Calculated properties

1. ordered Al$_{0.75}$Ga$_{0.25}$As (P-43m, #215): PBE mixing energy relative to GaAs and AlAs in the F-43m structure 2.133 meV/atom
2. ThCr2Si2-type BaCu$_2$S$_2$, +1% equibiaxial strain in (001): PBEsol (remark: without LO-TO splitting) ω$_{max}$(Γ) 297 cm-1
3. S$_2$TlY (R-3m, #166): PBE hole effective mass (harmonic mean over directions) 0.317 m₀
4. Al$_2$CuRu (P4/mmm, #123): PBE atomic volume 13.5 Å³/atom
5. fluorite CaF$_2$: r2SCAN+rVV10 minimum optical phonon frequency ω$_{min}$ at the Γ point (imaginary modes negative) 284.3 cm-1
6. KO3Br (R3m), at 3 GPa: SevenNet-l3i5 (machine-learned potential) atomic volume 16.4 Å³/atom [experiment: KO3Br (R3m) at ambient pressure: volume 16.95 Å³/atom (diffraction)]
7. CWZr (P3m1, #156): PET-OMat-S (machine-learned potential) B$_0$ 203 GPa
8. Al$_2$Ti (I4/mmm, #139): r2SCAN DOS near E$_F$ (about ±0.2 eV) 0.459 states/eV per atom, average electron speed at the Fermi level 5.022 10⁵ m/s, Drude ħω_p (rms average over x, y and z) 4.842 eV, Drude plasma frequency for light polarized in the basal plane 5.054 eV, c-axis Drude plasma frequency 4.386 eV, (ρλ)_avg over directions 13.13 10⁻¹⁶ Ω m²
9. CuY (Pm-3m, #221): PBEsol elastic stiffness coefficient c$_{44}$ 40.15 GPa, Drude ħω_p (rms average over x, y and z) 5.219 eV, (ρλ)_avg over directions 11.19 10⁻¹⁶ Ω m², Poisson's ratio (Hill) 0.290, polycrystalline longitudinal elastic wave velocity v$_l$ 4.526 km/s, transverse acoustic velocity v$_T$ in polycrystalline form 2.460 km/s [experiment: C44 32.3 GPa (300 K, experiment quoted from Morris et al. 2004), Poisson's ratio 0.3 (from measured elastic constants)]
10. TiCu2Al (P4mm): PET-OMAD-S (machine-learned potential) B$_0$ 127 GPa
11. Si$_4$TaW (P4/mmm, #123): PBEsol formation energy per atom -0.48 eV per atom
12. ordered Ga$_{0.75}$Al$_{0.25}$Sb (P-43m, #215): GLLB-SC hole effective mass (harmonic mean over directions) 0.088 m₀
13. K (Im-3m, #229), -0.8% equibiaxial strain in (110): PBEsol atomic volume 70.4 Å³/atom [experiment: unstrained K (Im-3m): volume 75.62 Å³/atom (diffraction)]
14. epsilon-H$_2$Ti (I4/mmm, #139), at p = 9 GPa: LDA (remark: doubtful) average electron speed at the Fermi level 2.938 10⁵ m/s
15. ordered Ga$_{0.5}$Al$_{0.5}$N (P3m1, #156), -1% equibiaxial strain in (11-20): SevenNet-0 (machine-learned potential) strain-induced change in total energy 2.404 meV/atom, average in-plane stress (tensile positive) -3.452 GPa
16. Cl$_3$FNa$_4$ (Pm-3m, #221): LDA calculated band gap 4.78 eV
17. alpha-Zr (P63/mmc), +2.4% uniaxial strain along [11-20], other dimensions held: PBEsol (remark: doubtful: the k-mesh, or the interpolation on it, may be too coarse) electron-phonon mass enhancement parameter λ 0.723 [experiment: unstrained Zr (hcp, P63/mmc): electron–phonon coupling constant 0.41]
18. AlGa3P4 (I-42m): PBE+D3(BJ) calculated direct gap E$_g$,dir 1.692 eV
19. Au$_2$Ba (P6/mmm, #191), +1% equibiaxial strain in (10-10): PBEsol DOS near E$_F$ (about ±0.2 eV) 0.341 states/eV per atom, average electron speed at the Fermi level 6.074 10⁵ m/s, Drude ħω_p (rms average over x, y and z) 4.233 eV, (ρλ)_avg over directions 22.40 10⁻¹⁶ Ω m², strain-induced change in total energy 0.787 meV/atom, average in-plane stress (tensile positive) 0.513 GPa
20. Li3AgBr4 (Pm-3m): PBEsol ε(0) 16.8
21. IK$_3$O (Pm-3m, #221), at p = 6 GPa: PBEsol a-axis lattice constant 4.955 Å, volumetric mass density 3.551 g/cm³, mean NN distance 2.683 Å, minimum first-shell distance around I 3.504 Å, distance from iodine to the furthest atom in its first coordination sphere 3.504 Å, ΔV/V$_0$ -16.79 % [experiment: IK3O (Pm-3m) at ambient pressure: a = 5.283 Å (diffraction)]
22. wurtzite SZn (P6$_3$mc, #186), -1% strain applied along the [0001] axis: PBEsol minimum optical phonon frequency ω$_{min}$ at the Γ point (imaginary modes negative) 67.16 cm-1
23. AlMo$_2$Nb (P4/mmm, #123): PBEsol Debye temperature derived from elastic moduli 411.2 K
24. NaI (Fm-3m): PBEsol B$_0$ 17 GPa [experiment: bulk modulus 15.1 GPa (NaCl structure, 298 K, adiabatic)]